* CaCl2 (Pnma): DFT-r2SCAN volume 29.3 Å3/atom; vs measured: CaCl2 (Pnnm): volume = 28.09 Å³/atom (diffraction)
* Ni2Cu2InSb (P-6m2): DFT-HSE06 volume 14.4 Å3/atom
* Cd3HgS4 (Pm-3m): WC volume 19.9 Å3/atom
* Ti2V2CN3 (Cmmm): DFT-r2SCAN volume 9.2 Å3/atom
* C2H3AgClN (P21/m), at p = 1.5 GPa: r2SCAN+D3(BJ) volume 12.1 Å3/atom
* C5H4N2O2 (P21/m), ε_[010] = -3%, uniaxial: HSE06+D3 volume 9.6 Å3/atom; vs measured: unstrained C5H4N2O2 (P21/m): volume = 10.17 Å³/atom (293 K, diffraction)
* Ba3Ca3CdAu4 (Cm): DFT (LDA) volume 28.6 Å3/atom
* Mn4N (Pm-3m), ε_[111] = +0.8%, uniaxial: DFT (LDA) volume 9.7 Å3/atom; vs measured: unstrained Mn4N (Pm-3m): volume = 11.57 Å³/atom (diffraction)